Relaxed structures from a DFT study of Ta on Al's site in MgAl2O4 (Fd-3m)

They can include metastable forms and reference structures, such as a clean host or a free molecule. Learned potentials proposed many of the starting structures, and made any amorphous part.

A periodic cell (Al51Mg26O104Ta, charge -1, atomic moments summing to 2.1 μB), relaxed in r2SCAN with forces of up to 0.16 eV/Å left:
182
Lattice="12.1271 4.0424 0 4.0424 0 12.1271 0 -12.1271 4.0424" pbc="T T T"
Mg 9.076 1.011 1.021
O 4.156 0.034 1.83
O 1.912 -2.112 1.929
O 9.99 -2.131 1.913
O 12.236 0.136 1.936
Al 2.027 -4.025 2.039
Al 8.086 -2.02 2.024
Al 6.058 -0.008 2.011
Al 12.118 2.029 2.041
O 3.943 -4.144 2.144
O 6.182 -1.915 2.138
O 7.968 -0.113 2.138
O 10.194 2.122 2.138
Mg 7.086 -5.04 3.046
Mg 3.038 -0.978 3.045
Mg 11.106 -0.999 3.025
O 6.177 -8.204 3.95
O 3.938 -5.952 3.95
O 11.988 -5.96 3.898
O 10.196 -4.153 3.903
O 2.136 -4.15 3.942
O 7.97 -1.908 3.937
O 6.159 -0.101 3.936
O 11.979 2.11 3.947
Al 2.018 -6.068 4.037
Al 10.093 -6.069 4.03
Al 12.099 -4.034 4.003
Al 6.059 -2.01 4.049
Al 10.075 2.009 4.045
O 4.156 -10.281 4.083
Al 8.08 -8.093 4.055
O 1.86 -7.973 4.091
Al 4.046 -4.04 4.057
O 12.23 -2.112 4.137
Al 8.066 0.004 4.053
O 9.989 -7.985 4.155
O 8.191 -6.18 4.156
O 5.956 -3.925 4.159
O 4.15 -2.127 4.156
O 1.823 0.037 4.159
O 9.979 0.103 4.154
O 8.173 1.909 4.167
Mg 0.934 -11.189 4.983
Mg 9.112 -3.019 5.041
Mg 5.036 1.081 5.041
Mg 5.042 -7.096 5.089
Mg 13.139 1.016 5.052
O 5.934 -10.241 5.933
O 1.913 -6.201 5.945
O 9.996 -6.181 5.942
O 12.183 -3.931 5.891
Al 3.968 -10.193 5.974
O 3.819 -8.324 5.963
Al 1.957 -8.158 5.992
O 8.177 -7.981 5.964
O 4.158 -3.932 5.964
O 5.955 -2.125 5.953
O 8.198 0.105 5.963
O 9.995 1.897 5.962
O 2.027 -10.078 6.067
Al 10.081 -8.095 6.072
Al 8.089 -6.058 6.069
O 7.991 -4.138 6.147
Al 6.076 -4.036 6.069
Al 4.046 -2.014 6.063
Al 12.135 -2.025 6.051
Al 10.111 -0.003 6.064
Al 8.093 2.021 6.092
Al 14.132 4.035 6.059
O 11.979 -8.212 6.183
O 6.184 -5.946 6.196
O 2.134 -1.917 6.178
O 10.227 -1.904 6.17
O 3.931 -0.101 6.163
O 12.028 -0.111 6.169
Mg 7.016 -9.087 7.104
Mg 3.056 -5.087 7.087
Mg 11.125 -5.061 7.06
Mg 7.075 -1.01 7.076
O 3.766 -10.311 7.809
O 1.924 -8.323 7.855
Al 1.93 -10.191 8.01
O 10.177 -8.215 7.986
O 8.046 -5.887 7.968
O 6.234 -4.095 7.97
O 3.939 -1.908 7.971
O 12.046 -1.914 7.97
O 10.241 -0.111 7.976
Ta 4.092 -8.185 8.131
Al 12.073 -8.12 8.109
Al 8.131 -4.012 8.062
Al 10.138 -2.015 8.083
Al 4.042 0.006 8.07
Al 12.15 -0.005 8.079
Al 14.158 2.017 8.082
O 12.166 -6.232 8.199
Al 6.142 -5.987 8.157
O 10.033 -3.915 8.184
O 8.227 -2.116 8.18
O 5.953 0.106 8.195
O 14.058 0.105 8.193
O 12.248 1.905 8.194
O 4.268 -5.999 8.306
O 6.235 -7.827 8.354
Mg 9.079 -7.067 9.106
Mg 13.182 -3.054 9.078
Mg 5.055 -3.042 9.089
Mg 9.121 0.989 9.112
O 12.209 -7.99 10.025
O 14.015 -6.195 9.976
O 8.231 -3.916 9.985
O 10.019 -2.125 9.988
O 4.143 0.103 9.987
O 12.253 0.107 9.99
O 14.04 1.912 9.991
O 6.047 -6.061 10.087
Al 12.117 -6.076 10.105
Al 10.128 -4.036 10.1
Al 8.096 -2.031 10.087
Al 6.059 -0.017 10.094
Al 14.161 0.002 10.112
Al 12.136 2.019 10.106
Al 6.162 -8.007 10.207
Al 4.12 -5.987 10.181
O 10.213 -5.948 10.23
O 12.031 -4.152 10.211
O 6.177 -1.927 10.205
O 14.287 -1.904 10.224
O 7.98 -0.138 10.194
O 10.234 2.129 10.216
O 6.207 -9.977 10.258
O 8.054 -8.194 10.304
O 4.31 -7.827 10.275
O 3.936 -4.094 10.27
Mg 3.057 -9.084 11.06
Mg 11.1 -9.111 11.137
Mg 11.146 -1.021 11.105
Mg 15.151 3.025 11.112
Mg 7.152 -4.979 11.189
O 14.257 -8.2 12.013
O 12.021 -5.948 12.019
O 10.225 -4.142 12.019
O 7.983 -1.942 11.992
O 6.173 -0.136 11.99
O 14.24 -0.093 12.027
O 12.02 2.126 12.016
Al 6.082 -10.104 12.144
O 8.004 -10.018 12.054
O 6.252 -8.193 12.103
Al 10.121 -6.056 12.146
O 3.934 -5.882 12.086
Al 12.138 -4.039 12.118
Al 6.068 -2.021 12.131
Al 14.161 -2.012 12.13
Al 8.103 -0.042 12.086
Al 10.108 2.003 12.121
O 4.154 -10.213 12.226
Al 8.132 -8.097 12.185
Al 4.032 -4.006 12.164
O 14.047 -3.931 12.218
O 12.248 -2.131 12.238
O 10.023 0.088 12.214
O 10.028 -7.971 12.279
O 8.228 -6.165 12.278
O 5.958 -3.906 12.268
O 4.149 -2.108 12.258
Mg 5.06 -7.065 13.13
Mg 13.133 -7.082 13.127
Mg 9.106 -3.025 13.148
O 5.948 -10.232 14.045
O 12.238 -3.931 14.03
Al 4.032 -10.108 14.127
O 8.224 -7.973 14.081
O 10.017 -6.164 14.064
Al 14.143 -4.047 14.124
O 3.918 -8.193 14.229
Al 10.125 -8.078 14.178
Al 8.101 -6.06 14.174
O 14.244 -5.958 14.241
O 12.029 -8.196 14.27
O 6.184 -5.939 14.26
Mg 7.07 -9.103 15.163

A periodic cell (Al51Mg26O104Ta, charge +1, atomic moments summing to 0.8 μB), relaxed in r2SCAN:
182
Lattice="12.1271 4.0424 0 4.0424 0 12.1271 0 -12.1271 4.0424" pbc="T T T"
Mg 9.091 1.01 1.012
O 1.908 -2.128 1.915
O 9.992 -2.128 1.917
O 4.146 0.069 1.875
O 12.234 0.123 1.928
Al 2.022 -4.033 2.027
Al 8.084 -2.019 2.022
Al 6.065 -0.014 2.013
Al 12.122 2.027 2.031
O 3.936 -4.147 2.134
O 6.176 -1.916 2.131
O 7.971 -0.107 2.134
O 10.203 2.132 2.136
Mg 7.079 -5.046 3.03
Mg 3.036 -1.026 3.029
Mg 11.111 -1.005 3.036
O 6.176 -8.205 3.933
O 12.005 -5.954 3.924
O 3.931 -5.949 3.932
O 2.134 -4.152 3.941
O 10.203 -4.153 3.925
O 7.973 -1.912 3.933
O 6.172 -0.113 3.927
O 12.002 2.126 3.939
Al 8.086 -8.089 4.039
Al 2.02 -6.059 4.029
Al 10.096 -6.066 4.037
Al 4.045 -4.038 4.041
Al 12.101 -4.038 4.016
Al 6.066 -2.024 4.041
Al 8.082 -0.007 4.046
Al 10.097 2.015 4.045
O 4.146 -10.253 4.112
O 1.888 -7.982 4.109
O 12.239 -2.127 4.149
O 1.885 0.07 4.147
O 9.992 -7.975 4.153
O 8.183 -6.176 4.155
O 5.956 -3.937 4.157
O 4.157 -2.131 4.155
O 9.989 0.109 4.157
O 8.186 1.908 4.164
Mg 0.981 -11.147 5.024
Mg 5.071 -7.057 5.02
Mg 13.134 1.014 5.048
Mg 9.095 -3.029 5.05
Mg 5.069 0.978 5.073
O 5.932 -10.223 5.948
O 9.991 -6.176 5.95
O 12.221 -3.938 5.932
Al 4.014 -10.187 5.983
O 3.901 -8.275 6.028
Al 1.964 -8.119 5.969
O 8.188 -7.97 5.952
O 1.927 -6.208 5.953
O 4.16 -3.929 5.954
O 5.955 -2.125 5.953
O 8.186 0.113 5.957
O 9.994 1.91 5.958
Al 10.1 -8.087 6.063
Al 8.087 -6.061 6.061
Al 6.069 -4.028 6.062
Al 4.043 -2.021 6.064
Al 12.123 -2.019 6.056
Al 10.106 0 6.064
Al 8.089 2.019 6.073
Al 14.143 4.028 6.066
O 2.09 -10.013 6.155
O 12.005 -8.197 6.182
O 6.158 -5.955 6.208
O 7.976 -4.154 6.168
O 2.13 -1.918 6.175
O 10.218 -1.91 6.17
O 3.925 -0.113 6.174
O 12.026 -0.113 6.17
Mg 7.111 -9.133 7.04
Mg 11.109 -5.059 7.066
Mg 3.016 -5.021 7.055
Mg 7.078 -1.014 7.079
O 3.9 -10.141 7.895
O 2.06 -8.21 7.959
O 10.199 -8.2 7.979
O 7.992 -5.937 7.98
O 6.199 -4.113 7.981
O 3.928 -1.911 7.973
O 12.025 -1.908 7.964
O 10.223 -0.108 7.97
Al 1.964 -10.198 8.051
Ta 4.042 -8.086 8.084
Al 12.099 -8.106 8.094
Al 6.121 -5.971 8.119
Al 8.113 -4.021 8.076
Al 10.114 -2.015 8.082
Al 4.039 -0.004 8.087
Al 12.129 0.007 8.081
Al 14.146 2.024 8.086
O 6.024 -7.96 8.212
O 12.219 -6.19 8.19
O 10.012 -3.927 8.19
O 8.21 -2.126 8.188
O 5.951 0.109 8.187
O 14.04 0.113 8.201
O 12.239 1.912 8.194
O 4.185 -6.029 8.275
Mg 9.102 -7.069 9.104
Mg 5.049 -3.016 9.098
Mg 13.1 -2.994 9.13
Mg 9.101 1.005 9.092
O 12.236 -7.973 10.002
O 5.994 -6.157 10.015
O 14.053 -6.172 9.962
O 8.206 -3.93 9.988
O 10.009 -2.132 9.991
O 4.149 0.104 9.994
O 12.241 0.106 9.993
O 14.035 1.917 9.996
O 4.184 -7.895 10.141
Al 12.124 -6.066 10.108
Al 10.111 -4.04 10.106
Al 8.09 -2.026 10.097
Al 6.062 -0.008 10.101
Al 14.148 0.015 10.115
Al 12.127 2.02 10.105
O 6.157 -9.962 10.218
O 7.991 -8.188 10.238
Al 6.12 -8.051 10.202
Al 4.071 -5.982 10.187
O 10.22 -5.951 10.22
O 12.023 -4.157 10.217
O 6.177 -1.914 10.213
O 14.28 -1.903 10.222
O 7.978 -0.122 10.199
O 10.22 2.128 10.21
O 3.939 -4.111 10.253
Mg 11.117 -9.098 11.119
Mg 7.103 -5.023 11.146
Mg 11.121 -1.01 11.114
Mg 15.154 3.032 11.118
Mg 3.014 -9.113 11.15
O 7.973 -10 12.021
O 14.255 -8.19 12.013
O 12.028 -5.951 12.014
O 10.22 -4.152 12.017
O 7.979 -1.927 12.003
O 6.176 -0.119 12.008
O 14.251 -0.102 12.023
O 12.015 2.128 12.02
Al 6.065 -10.111 12.142
O 6.196 -8.188 12.062
Al 10.115 -6.061 12.133
O 3.938 -5.916 12.058
Al 12.126 -4.038 12.13
Al 6.064 -2.021 12.128
Al 14.147 -2.009 12.142
Al 8.093 -0.031 12.096
Al 10.108 2.009 12.113
O 4.154 -10.221 12.239
Al 8.11 -8.088 12.154
O 10.008 -7.974 12.245
O 8.206 -6.173 12.246
Al 4.034 -4.011 12.159
O 5.951 -3.923 12.247
O 14.036 -3.922 12.236
O 12.24 -2.128 12.234
O 10.004 0.103 12.231
O 4.149 -2.115 12.251
Mg 13.132 -7.08 13.14
Mg 9.1 -3.032 13.137
Mg 5.05 -7.066 13.157
O 5.948 -10.225 14.04
O 10.005 -6.172 14.045
O 12.235 -3.929 14.035
Al 4.034 -10.112 14.147
O 8.208 -7.972 14.05
Al 14.138 -4.043 14.144
O 3.919 -8.197 14.247
Al 10.116 -8.085 14.153
Al 8.093 -6.057 14.15
O 12.02 -8.198 14.262
O 14.249 -5.955 14.252
O 6.178 -5.944 14.258
Mg 7.077 -9.103 15.141

A periodic cell (Al23Mg12O48Ta, charge +2), relaxed in HSE06:
84
Lattice="-8.0847 -4.0424 4.0424 -4.0424 4.0424 8.0847 -4.0424 8.0847 -4.0424" pbc="T T T"
Al -4.027 6.14 -1.942
O -5.917 6.165 -1.919
O -9.982 3.947 -0.1
O -4.146 6.178 -0.086
O -5.95 7.961 -0.115
Al -2.02 2.02 0.012
Al -8.064 4.042 -0.019
Al -6.062 6.064 0
O -3.923 1.908 0.115
O -6.172 4.166 0.115
O -7.977 5.949 0.086
Mg -7.031 9.14 0.95
Mg -7.051 1.003 1.015
Mg -11.125 5.068 1
O -3.923 0.104 1.909
O -10.227 1.895 1.897
O -2.132 1.909 1.914
O -7.983 4.137 1.899
Al -8.096 5.986 1.943
O -6.206 5.961 1.919
Al -2.025 0.01 2.015
Al -4.04 2.021 2.021
Al -6.055 4.031 2.027
O -8.182 -0.1 2.136
Al -10.03 0.006 2.096
O -5.949 2.132 2.128
O -12.225 3.947 2.142
O -4.157 3.938 2.134
O -9.98 6.19 2.144
O -8.188 7.98 2.077
Mg -5.055 -1.003 3.011
Mg -9.083 3.017 3.042
Mg -4.99 7.03 2.991
O -8.199 -1.904 3.926
O -9.989 -0.1 3.944
O -4.158 2.134 3.928
O -5.952 3.927 3.933
O -8.192 6.121 3.931
O -10.047 7.98 3.935
Al -8.083 0 4.042
Al -6.06 2.022 4.031
Al -4.037 4.042 4.039
Al -10.183 5.987 4.029
Ta -8.082 8.086 4.041
O -6.177 0.1 4.141
Al -12.144 4.042 4.061
O -10.225 4.137 4.142
O -12.039 5.949 4.148
O -6.117 8.191 4.147
O -7.966 1.905 4.159
O -7.974 10.05 4.152
Mg -11.11 1.003 5.074
Mg -7.034 5.003 5.091
Mg -11.174 9.14 5.093
O -7.985 0.1 5.948
O -10.206 5.962 5.918
Al -6.137 -0.006 5.989
O -6.165 1.881 5.96
O -12.01 4.166 5.952
O -3.931 4.158 5.953
O -7.976 8.19 6.007
Al -8.095 2.023 6.064
Al -10.098 4.032 6.069
Al -12.125 6.064 6.063
O -9.997 2.133 6.176
O -8.192 3.927 6.173
O -14.044 6.166 6.208
O -5.958 6.204 6.167
O -12.24 7.961 6.174
Mg -5.09 3.082 7.035
Mg -9.115 -1.003 7.069
Mg -9.133 7.03 7.134
O -8.197 2.134 7.967
O -9.991 3.938 7.968
O -12.21 6.178 7.978
Al -10.104 2.021 8.085
Al -8.086 4.042 8.088
Al -14.066 6.14 8.098
O -10.217 0.105 8.202
O -12.011 1.909 8.202
O -6.171 4.158 8.194
O -10.211 1.91 9.993
Al -10.11 0.011 10.1
Al -12.114 2.02 10.105

A periodic cell (Al23Mg12O48Ta, charge +1, net moment 1 μB), relaxed in HSE06:
84
Lattice="-8.0847 -4.0424 4.0424 -4.0424 4.0424 8.0847 -4.0424 8.0847 -4.0424" pbc="T T T"
Al -4.014 6.136 -1.947
O -5.931 6.177 -1.91
O -9.972 3.96 -0.114
O -4.152 6.199 -0.07
O -5.962 7.97 -0.105
Al -2.021 2.019 0.008
Al -8.057 4.039 -0.028
Al -6.061 6.064 0
O -3.924 1.908 0.115
O -6.161 4.157 0.104
O -7.971 5.929 0.069
Mg -7.064 1.009 1.013
Mg -11.142 5.042 0.99
Mg -7.065 9.116 0.98
O -3.927 0.107 1.91
O -10.179 1.922 1.92
O -2.132 1.911 1.914
O -7.973 4.123 1.875
O -6.192 5.95 1.909
Al -8.109 5.991 1.947
Al -2.024 0.007 2.026
Al -4.04 2.021 2.021
Al -6.057 4.035 2.016
O -8.223 7.899 1.994
O -8.188 -0.102 2.138
Al -10.056 0.028 2.102
O -5.948 2.132 2.128
O -4.153 3.935 2.132
O -10.029 6.163 2.122
O -12.235 3.962 2.167
Mg -5.052 -1.012 3.017
Mg -5.012 7.04 2.999
Mg -9.066 3.043 3.052
O -8.203 -1.912 3.92
O -4.156 2.135 3.927
O -5.952 3.928 3.93
O -8.223 6.035 3.857
O -10.059 7.962 3.924
O -9.977 -0.102 3.961
Al -8.083 0 4.042
Al -6.059 2.023 4.033
Al -4.041 4.042 4.038
Al -10.158 5.981 4.016
Ta -8.083 8.084 4.041
O -6.188 0.102 4.124
Al -12.15 4.046 4.07
O -7.962 1.912 4.164
O -10.236 4.125 4.156
O -12.034 5.947 4.159
O -6.106 8.208 4.161
O -7.942 10.134 4.227
Mg -11.114 1.012 5.067
Mg -7.057 5.024 5.068
Mg -11.153 9.13 5.086
O -7.977 0.103 5.946
O -3.936 4.16 5.949
O -10.197 5.957 5.925
Al -6.109 -0.028 5.982
O -6.154 1.88 5.959
O -12.012 4.168 5.967
Al -8.082 2.019 6.068
Al -10.098 4.036 6.071
Al -12.125 6.064 6.063
O -7.943 8.271 6.09
O -9.993 2.132 6.181
O -8.187 3.925 6.177
O -14.053 6.17 6.202
O -5.969 6.205 6.168
O -12.238 7.96 6.16
Mg -9.102 -1.009 7.072
Mg -5.066 3.061 7.058
Mg -9.1 7.053 7.104
O -8.193 2.133 7.972
O -9.991 3.936 7.973
O -12.216 6.181 7.967
Al -10.104 2.021 8.085
Al -8.082 4.043 8.089
Al -14.092 6.147 8.111
O -10.217 0.106 8.196
O -12.015 1.91 8.197
O -6.171 4.157 8.196
O -10.215 1.911 9.988
Al -10.11 0.006 10.098
Al -12.125 2.024 10.101

A periodic cell (Al23Mg12O48Ta, net moment 2 μB), relaxed in HSE06:
84
Lattice="-8.0847 -4.0424 4.0424 -4.0424 4.0424 8.0847 -4.0424 8.0847 -4.0424" pbc="T T T"
Al -3.998 6.144 -1.959
O -5.935 6.182 -1.917
O -9.941 3.974 -0.127
O -4.165 6.202 -0.066
O -5.98 7.969 -0.1
Al -2.022 2.022 -0.002
Al -8.043 4.043 -0.04
Al -6.061 6.064 0
O -3.927 1.909 0.109
O -6.143 4.159 0.099
O -7.958 5.925 0.066
Mg -7.07 1.016 1.01
Mg -11.154 5.005 0.97
Mg -7.075 9.109 1.006
O -3.933 0.109 1.909
O -2.138 1.911 1.911
O -7.956 4.11 1.859
O -6.188 5.945 1.917
Al -2.026 0.003 2.027
O -10.155 1.951 1.97
Al -4.04 2.021 2.021
Al -6.054 4.039 2.015
Al -8.125 5.983 1.958
O -8.236 7.874 1.978
Al -10.048 0.05 2.076
O -5.943 2.131 2.131
O -4.148 3.933 2.133
O -10.052 6.134 2.073
O -8.169 -0.106 2.15
O -12.251 3.974 2.183
Mg -5.05 -1.016 3.029
Mg -5.046 7.061 3.034
Mg -9.053 3.08 3.072
O -8.298 5.952 3.827
O -8.206 -1.92 3.918
O -4.154 2.134 3.933
O -5.95 3.929 3.934
O -10.147 7.875 3.889
O -9.975 -0.106 3.955
Al -8.083 0 4.042
Al -6.058 2.021 4.044
Al -4.041 4.042 4.043
Al -10.167 5.983 4
Ta -8.082 8.086 4.043
O -6.191 0.105 4.129
Al -12.165 4.042 4.082
O -7.959 1.92 4.166
O -10.266 4.111 4.169
O -12.059 5.924 4.167
O -6.018 8.295 4.195
O -7.868 10.218 4.257
Mg -7.078 5.056 5.046
Mg -11.115 1.016 5.055
Mg -11.119 9.109 5.05
O -7.996 0.106 5.934
O -10.208 5.945 5.936
Al -6.117 -0.05 6.008
O -6.161 1.88 5.964
O -12.025 4.159 5.982
O -3.933 4.155 5.953
Al -8.081 2.021 6.067
Al -10.11 4.039 6.07
Al -12.125 6.064 6.063
O -12.225 7.968 6.145
O -7.929 8.295 6.106
O -9.994 2.131 6.182
O -8.19 3.93 6.174
O -14.042 6.182 6.191
O -5.962 6.205 6.162
Mg -9.095 -1.016 7.074
Mg -5.044 3.028 7.081
Mg -9.09 7.061 7.078
O -8.192 2.134 7.971
O -9.992 3.933 7.977
O -12.191 6.203 7.96
Al -10.104 2.021 8.084
Al -8.082 4.042 8.083
Al -14.084 6.144 8.127
O -10.216 0.109 8.192
O -12.016 1.909 8.197
O -6.173 4.155 8.192
O -10.214 1.912 9.987
Al -10.098 0.003 10.099
Al -12.127 2.022 10.102

A periodic cell (Al23Mg12O48Ta, charge -1, net moment 3 μB), relaxed in HSE06 with forces of up to 0.19 eV/Å left:
84
Lattice="-8.0847 -4.0424 4.0424 -4.0424 4.0424 8.0847 -4.0424 8.0847 -4.0424" pbc="T T T"
Al -3.981 6.131 -1.954
O -5.937 6.175 -1.919
O -9.944 3.965 -0.145
Al -8.035 4.038 -0.06
O -4.179 6.217 -0.053
O -6.001 7.969 -0.103
Al -2.011 2.024 0.002
O -7.96 5.913 0.042
Al -6.064 6.056 -0.011
O -3.926 1.915 0.102
O -6.13 4.152 0.073
Mg -7.085 1.023 1.007
Mg -11.161 4.97 0.964
Mg -7.101 9.084 1.041
O -7.944 4.105 1.825
O -3.94 0.113 1.905
O -2.14 1.91 1.912
O -6.19 5.937 1.893
Al -8.143 5.989 1.938
O -8.298 7.853 1.935
Al -2.032 -0.005 2.029
O -10.135 2.025 1.989
Al -4.042 2.025 2.017
Al -6.054 4.043 1.996
O -10.082 6.101 2.043
Al -10.023 0.081 2.101
O -5.941 2.136 2.129
O -4.145 3.936 2.129
O -8.137 -0.104 2.185
O -12.269 3.965 2.181
Mg -5.058 -1.011 3.033
Mg -9.034 3.14 3.091
Mg -5.113 7.079 3.065
O -8.346 5.863 3.778
O -10.19 7.853 3.827
O -8.192 -1.931 3.933
O -4.153 2.139 3.935
O -5.953 3.945 3.93
O -9.94 -0.104 3.988
Al -6.06 2.032 4.049
Al -4.047 4.05 4.042
Al -10.187 5.989 3.982
Al -8.069 0.003 4.056
O -6.195 0.121 4.124
Al -12.185 4.038 4.09
Ta -8.041 7.994 4.084
O -7.956 1.943 4.169
O -10.3 4.105 4.181
O -12.082 5.913 4.164
O -5.911 8.337 4.299
O -7.869 10.17 4.256
Mg -11.118 1.023 5.04
Mg -7.083 5.109 5.042
Mg -11.084 9.084 5.023
O -8 0.121 5.93
O -10.231 5.937 5.935
Al -6.109 -0.061 6.016
O -6.161 1.896 5.963
O -3.928 4.15 5.954
O -12.052 4.151 5.995
Al -8.076 2.032 6.065
Al -10.128 4.043 6.071
Al -12.136 6.056 6.061
O -12.228 7.969 6.123
O -9.996 2.136 6.183
O -8.195 3.945 6.172
O -14.044 6.175 6.188
O -5.93 6.193 6.194
O -7.826 8.338 6.214
Mg -9.06 7.079 7.012
Mg -9.092 -1.011 7.067
Mg -5.033 3.015 7.091
O -12.178 6.217 7.946
O -8.189 2.139 7.972
O -9.996 3.936 7.98
Al -10.108 2.025 8.083
Al -8.083 4.05 8.078
Al -14.079 6.131 8.144
O -10.22 0.113 8.185
O -12.023 1.915 8.199
O -6.171 4.15 8.197
O -10.213 1.91 9.984
Al -10.096 -0.005 10.092
Al -12.123 2.024 10.114

A periodic cell (Al23Mg12O48Ta, charge -2, net moment 2 μB), relaxed in HSE06 with forces of up to 0.10 eV/Å left:
84
Lattice="-8.0847 -4.0424 4.0424 -4.0424 4.0424 8.0847 -4.0424 8.0847 -4.0424" pbc="T T T"
Al -3.957 6.153 -1.955
O -5.942 6.179 -1.932
O -3.74 4.36 -1.834
O -9.938 3.972 -0.16
Al -8.014 4.025 -0.096
O -4.194 6.223 -0.055
O -6.028 7.962 -0.108
Al -1.988 2.025 0.019
O -6.109 4.124 0.019
O -7.961 5.9 0.01
Al -6.061 6.033 -0.037
O -3.916 1.922 0.105
Mg -7.097 1.035 0.999
Mg -11.162 4.945 0.963
Mg -7.115 9.07 1.06
O -7.926 4.079 1.771
O -6.185 5.905 1.841
O -3.946 0.121 1.902
O -2.14 1.911 1.919
Al -8.153 5.968 1.903
Al -2.041 -0.009 2.032
Al -4.042 2.032 2.014
O -10.111 2.09 2.011
Al -6.049 4.037 1.969
O -10.119 6.116 2.006
O -8.295 7.825 1.955
Al -10.007 0.084 2.118
O -5.937 2.137 2.127
O -4.141 3.938 2.127
O -8.114 -0.095 2.205
O -12.285 3.973 2.187
Mg -5.062 -1.002 3.034
Mg -9.005 3.215 3.119
Mg -5.215 7.054 3.116
O -8.44 5.737 3.681
O -10.17 7.826 3.83
O -4.151 2.146 3.941
O -5.961 3.96 3.929
O -8.157 -1.915 3.968
O -9.919 -0.096 4.011
Al -4.06 4.064 4.046
Al -10.22 5.968 3.974
Al -8.053 0.014 4.071
O -6.181 0.144 4.131
Al -6.059 2.055 4.056
Al -12.22 4.026 4.111
Ta -7.983 7.868 4.147
O -7.95 1.959 4.175
O -10.353 4.079 4.199
O -12.114 5.901 4.164
O -7.862 10.141 4.264
Mg -11.126 1.034 5.026
Mg -7.105 5.262 5.025
Mg -11.065 9.07 5.011
O -7.994 0.144 5.943
O -10.286 5.903 5.941
Al -6.098 -0.064 6.026
O -6.151 1.903 5.974
O -12.105 4.124 6.014
O -3.915 4.146 5.962
Al -8.069 2.054 6.066
Al -10.156 4.036 6.076
Al -12.162 6.032 6.063
O -12.234 7.961 6.097
O -9.998 2.136 6.188
O -8.197 3.959 6.165
O -14.057 6.178 6.183
O -5.858 6.169 6.265
Mg -9.006 7.054 6.904
Mg -9.09 -1.002 7.063
Mg -5.019 3.008 7.106
O -12.181 6.221 7.93
O -8.183 2.145 7.974
O -9.998 3.937 7.985
Al -10.11 2.031 8.083
Al -8.08 4.064 8.065
O -10.223 0.12 8.179
O -12.02 1.922 8.209
O -6.163 4.146 8.21
Al -14.08 6.151 8.167
O -13.963 4.355 8.383
O -10.205 1.911 9.985
Al -10.094 -0.01 10.084
Al -12.105 2.025 10.137

A periodic cell (Al23Mg12O48Ta, charge +2), relaxed in DD-RSH-CAM:
84
Lattice="-8.0847 -4.0424 4.0424 -4.0424 4.0424 8.0847 -4.0424 8.0847 -4.0424" pbc="T T T"
Al -4.029 6.142 -1.941
O -5.915 6.17 -1.914
O -9.979 3.942 -0.104
O -4.149 6.183 -0.092
O -5.946 7.959 -0.119
Al -2.021 2.02 0.012
Al -8.064 4.043 -0.019
Al -6.062 6.064 0
O -3.921 1.905 0.119
O -6.176 4.168 0.118
O -7.973 5.944 0.092
Mg -7.031 9.141 0.947
Mg -7.051 1.003 1.015
Mg -11.126 5.066 0.999
O -3.92 0.108 1.905
O -10.23 1.892 1.894
O -2.136 1.906 1.91
O -7.979 4.142 1.896
Al -8.094 5.983 1.941
O -6.207 5.956 1.914
Al -2.026 0.011 2.015
Al -4.04 2.021 2.021
Al -6.054 4.03 2.027
O -8.186 -0.102 2.14
Al -10.028 0.006 2.099
O -5.945 2.136 2.132
O -12.229 3.942 2.146
O -4.16 3.934 2.137
O -9.977 6.193 2.148
O -8.19 7.978 2.084
Mg -5.056 -1.004 3.011
Mg -9.082 3.018 3.043
Mg -4.988 7.029 2.991
O -8.203 -1.901 3.922
O -9.985 -0.103 3.939
O -4.16 2.137 3.924
O -5.948 3.922 3.93
O -8.193 6.128 3.93
O -10.04 7.977 3.933
Al -8.083 0 4.042
Al -6.06 2.022 4.03
Al -4.037 4.042 4.038
Al -10.184 5.984 4.031
Ta -8.082 8.086 4.042
O -6.181 0.103 4.145
Al -12.144 4.042 4.06
O -10.229 4.142 4.146
O -6.124 8.193 4.149
O -7.963 1.901 4.162
O -12.034 5.945 4.151
O -7.973 10.043 4.153
Mg -11.11 1.003 5.074
Mg -7.032 5 5.093
Mg -11.177 9.141 5.093
O -7.98 0.103 5.944
O -12.006 4.168 5.948
O -3.928 4.163 5.949
O -10.211 5.957 5.917
Al -6.14 -0.005 5.986
O -6.17 1.878 5.956
O -7.974 8.192 6
Al -8.095 2.023 6.065
Al -10.098 4.031 6.071
Al -12.125 6.064 6.063
O -9.993 2.136 6.18
O -8.195 3.923 6.177
O -14.039 6.171 6.209
O -5.954 6.207 6.171
O -12.243 7.959 6.178
Mg -5.092 3.086 7.033
Mg -9.115 -1.004 7.069
Mg -9.134 7.029 7.136
O -8.202 2.137 7.965
O -9.988 3.935 7.965
O -12.216 6.183 7.975
Al -10.104 2.021 8.085
Al -8.087 4.042 8.089
Al -14.065 6.142 8.096
O -10.22 0.108 8.205
O -12.006 1.905 8.204
O -6.175 4.162 8.197
O -10.215 1.907 9.989
Al -10.11 0.012 10.099
Al -12.113 2.02 10.104
